According to HSEsol, ZrIBr (No. 11) has a calculated least direct gap of 1.00 eV, a density of 5.41 g/cm³ and an energy above competing phases of 18 meV/atom.

According to PBE, yttrium borate (No. 14) has a calculated least direct gap of 4.85 eV.

According to PBE0, GdScWO6 (P321) has a calculated least direct gap of 5.60 eV and a density of 6.97 g/cm³.

According to HSE06, NbTe2IBr5 (No. 2) has a calculated least direct gap of 0.58 eV.

At the r2SCAN level, CrBe2 (No. 227) shows a calculated least direct gap of 0.76 eV.

At the r2SCAN level, KZnAs (P63/mmc) shows a calculated least direct gap of 0.84 eV.

At the HSE06 level, ScZnPO (No. 166) shows a calculated least direct gap of 1.64 eV.

At the HSE06 level, Sr2TeS (R-3m) shows a calculated least direct gap of 3.05 eV.

At the HSEsol level, Cs2MgBrCl3 (No. 62) shows a calculated least direct gap of 6.01 eV, a density of 3.16 g/cm³ and an energy above competing phases of 39 meV/atom.

At the HSE06 level, PNH5Cl (No. 31) shows a calculated least direct gap of 5.70 eV.

At the HSE06 level, CsAg2TaS4 (No. 40) shows a calculated least direct gap of 3.19 eV.

According to HSE06, MnTiI2Cl2 (No. 164) has a calculated least direct gap of 2.18 eV and a density of 3.69 g/cm³.

At the HSE06 level, LaLuAl2O6 (No. 155) shows a calculated least direct gap of 6.66 eV, a density of 7.40 g/cm³ and an energy above competing phases of 55 meV/atom.

According to r2SCAN, Rb2TlAl3F12 (No. 166) (spin-paired calculation) has a calculated least direct gap of 6.19 eV.

At the HSE06 level, rubidium tetrachloropalladate (No. 123) shows a calculated least direct gap of 3.24 eV.

According to HSE06, Cs2BiTaO6 (No. 225) has a calculated least direct gap of 1.32 eV, a density of 8.55 g/cm³ and an energy above competing phases of 249 meV/atom.

At the HSE06 level, Rb2LiScSb2 (No. 49) shows a calculated least direct gap of 1.49 eV.

According to r2SCANh, TlHgCl3 (No. 62) has a calculated least direct gap of 3.78 eV, a calculated band gap with spin-orbit coupling of 3.74 eV, a density of 5.94 g/cm³ and an energy above competing phases of -14 meV/atom. In the lab, TlHgCl3 (Pnma) shows a band gap of 2.74 eV (single crystal, 292 K, optical absorption edge).

According to HSE06, sodium aluminum sulfate (No. 5) has a calculated least direct gap of 7.51 eV.

According to HSE06, La4PdO7 (No. 12) has a calculated least direct gap of 2.51 eV.

At the r2SCAN+U level, Hg2Fe3O2F7 (No. 12) shows a calculated least direct gap of 1.92 eV.

At the r2SCAN level, silver permanganate (No. 63) shows a calculated least direct gap of 0.44 eV.

According to HSE06, SrLa2Se4 (I-42d) has a calculated least direct gap of 2.67 eV.

At the HSE06 level, delafossite LuAgO2 (No. 166) shows a calculated least direct gap of 4.34 eV.